DFT results

Calculations on monoclinic Cr2Na2B2O7 (P2_1/m) with PBE+U yield a net magnetization of 0.46 Bohr magnetons per atom.

Calculations on monoclinic V3Se4 (C2/m) (+1% biaxial strain in the (001) plane) with GGA-PBE yield a net magnetization of 0.29 Bohr magnetons per atom.

With GGA-PBE, we obtain for PtMn (P4/mmm) (+1.5% shear strain between [100] and [001]) a net magnetization of 0.00 Bohr magnetons per atom.

With PBE+U, we obtain for Rb2VWO6 (P4/mmm) a net magnetization of 0.00 Bohr magnetons per atom.

Calculations on monoclinic FeMoTi2 (P2/m) (+1% uniaxial strain along [001]) with GGA-PBE yield a net magnetization of 0.11 Bohr magnetons per atom.

Calculations on hexagonal NiRbCl3 (P6_3/mmc) with GGA-PBE yield a net magnetization of 0.40 Bohr magnetons per atom.

Calculations on monoclinic VMoSe4 (Pc) (on the lattice of ZrVSe4) with GGA-PBE yield a net magnetization of 0.39 Bohr magnetons per atom.

Calculations on orthorhombic VGaCsO4 (Imm2) with PBE+U yield a net magnetization of 0.00 Bohr magnetons per atom.

With GGA-PBEsol, we obtain for tetragonal NdSb (I4/mmm) (+4.5% shear strain between [100] and [001]) a net magnetization of 0.00 Bohr magnetons per atom. When unstrained NdSb (Fm-3m) is measured, the saturation moment per atom is 1.405 μB (single crystal, in a saturating field, 1.8 K, high-field magnetization).

Calculations on orthorhombic Ni5Fe2Mn (C222) (+1% biaxial strain in the (001) plane) with GGA-PBEsol yield a net magnetization of 1.44 Bohr magnetons per atom.

With HSE, we obtain for V3WS4Se4 (P-6m2) a net magnetization of 0.25 Bohr magnetons per atom.

With GGA-PBE, we obtain for rhombohedral AlCo (R-3m) (spins alternating (10-11) planes) a net magnetization of 0.00 Bohr magnetons per atom.